{"formula": "TaCr5N6", "sg": "P-6m2", "xc": "PET-OMat-S (machine-learned potential)", "G_VRH [GPa]": 179.1, "E_VRH [GPa]": 458.9, "C11 [GPa]": 581.0, "C12 [GPa]": 214.3, "C13 [GPa]": 182.5, "C33 [GPa]": 857.5}
{"formula": "tin", "sg": "Fd-3m", "case": "at 8 GPa", "experimental value": "Sn (Fd-3m) at ambient pressure: C44 = 36.2 GPa (inelastic neutron scattering); Sn (I41/amd) at ambient pressure: Young's modulus = 53.94 GPa (polycrystal, 298 K); Sn (diamond, Fd-3m) at ambient pressure: C12 = 29 GPa; Sn (gray tin, Fd-3m) at ambient pressure: C11 = 69 GPa (300 K); Sn (tetragonal, I41/amd) at ambient pressure: shear modulus = 20.4 GPa (polycrystal)", "xc": "DFT (PBEsol)", "G_VRH [GPa]": 24.41, "E_VRH [GPa]": 66.37, "C11 [GPa]": 99.91, "C12 [GPa]": 68.36, "C44 [GPa]": 32.70}
{"formula": "Ag2Hg", "sg": "P6_3/mmc", "xc": "PET-OMAD-S (machine-learned potential)", "G_VRH [GPa]": 14.53, "E_VRH [GPa]": 41.47, "energy per atom referenced to the P6/mmm structure [meV/atom]": -36.71, "Poisson's ratio (Hill)": 0.427, "longitudinal sound velocity vl (polycrystalline) [km/s]": 3.009, "speed of sound (shear waves, polycrystal) [km/s]": 1.072}
{"formula": "Pb3C2Ge", "sg": "Pm", "xc": "PET-OMat-S (machine-learned potential)", "G_VRH [GPa]": 30.53, "E_VRH [GPa]": 77.65}
{"formula": "scandium aluminate", "sg": "R-3", "experimental value": "ScAlO3 (perovskite, Pnma): shear modulus = 140 GPa (isotropic aggregate value)", "xc": "DFT (r2SCAN)", "G_VRH [GPa]": 106.5, "E_VRH [GPa]": 274.6, "C11 [GPa]": 384.7, "C12 [GPa]": 174.0, "C13 [GPa]": 123.7}
{"formula": "WVO4", "sg": "Cmmm", "xc": "MACE-MPA-0 (machine-learned potential)", "remark": "doubtful: it relaxed to a cell whose proportions differ from the given one's by over 8%", "G_VRH [GPa]": 75.19, "E_VRH [GPa]": 198.8, "Poisson's ratio (Hill)": 0.322, "longitudinal sound velocity vl (polycrystalline) [km/s]": 6.324, "speed of sound (shear waves, polycrystal) [km/s]": 3.241, "θD from the mean sound velocity [K]": 478.1}
{"formula": "Zr3VCN3", "sg": "Amm2", "xc": "MACE-MPA-0 (machine-learned potential)", "G_VRH [GPa]": 120.7, "E_VRH [GPa]": 307.6, "Poisson's ratio (Hill)": 0.274, "longitudinal sound velocity vl (polycrystalline) [km/s]": 7.551, "speed of sound (shear waves, polycrystal) [km/s]": 4.213, "θD from the mean sound velocity [K]": 617.7}
{"formula": "Ti3Ir3GeSi2", "sg": "P-6", "xc": "MACE-MPA-0 (machine-learned potential)", "G_VRH [GPa]": 89.98, "E_VRH [GPa]": 236.0, "C11 [GPa]": 323.7, "C12 [GPa]": 132.0, "C13 [GPa]": 169.3, "C33 [GPa]": 287.2}